DFT results

According to GGA-PBE, orthorhombic CoB (Pnma, orthorhombic) (remark: doubtful: it includes the strain energy of another functional's geometry) has a heat of formation of -0.34 eV/atom.

According to PET-OMat-S (machine-learned potential), trigonal CdCuS2 (P3m1, trigonal) has a heat of formation of -0.32 eV/atom.

At the GGA-PBEsol level, rhombohedral perovskite BiAlO3 shows a heat of formation of -2.17 eV/atom.

According to r²SCAN, trigonal GaSc2B3Sb6 (P3m1, trigonal) has a heat of formation of 0.18 eV/atom.

At the LDA level, Pb2ZrTiO6 (Pmm2) shows a heat of formation of -2.69 eV/atom.

According to PW91, tetragonal Fe2Co3Ni3 (P-4m2, tetragonal) (remark: doubtful: it includes the strain energy of another functional's geometry) has a heat of formation of -0.06 eV/atom.

At the GGA-PBEsol level, Al4PN3 (P-43m) shows a heat of formation of -0.99 eV/atom.

According to GGA-PBE, normal spinel Mg2SnO4 (Fd-3m) (remark: doubtful: it includes the strain energy of another functional's geometry) has a heat of formation of -2.28 eV/atom.

At the GGA-PBEsol level, LaPO4 (I41/amd) shows a heat of formation of -3.12 eV/atom. In the lab, LaPO4 (P21/c) shows a formation enthalpy of -1994 kJ/mol (powder, 298 K, oxide melt solution calorimetry).

At the GGA-PBE level, orthorhombic VS (Pnma, orthorhombic) shows a heat of formation of -0.90 eV/atom. When VS (phase not stated) is measured, the formation enthalpy is -45 kcal/mol (298 K).

According to r²SCAN+SOC, GaAlN2 (P3m1) has a heat of formation of -1.14 eV/atom.

At the PET-MAD-S 1.6 (machine-learned potential) level, orthorhombic CaZn2PBi (Pmmm, orthorhombic) shows a heat of formation of -0.46 eV/atom.

According to GGA-PBEsol, BaAl2ZrO6 (P4/mmm) has a heat of formation of -2.97 eV/atom.

According to PET-OMat-S (machine-learned potential), monoclinic Ge7Si (Cm, monoclinic) has a heat of formation of 0.01 eV/atom.

According to PET-OMat-S (machine-learned potential), trigonal Zn2SSe (P3m1, trigonal) has a heat of formation of -0.75 eV/atom.

According to LDA, hexagonal GeSe (P63mc, hexagonal) has a heat of formation of -0.06 eV/atom. As measured, GeSe (Pnma) has a formation enthalpy of -50.3 kJ/mol, or -0.26066 eV/atom (298.15 K).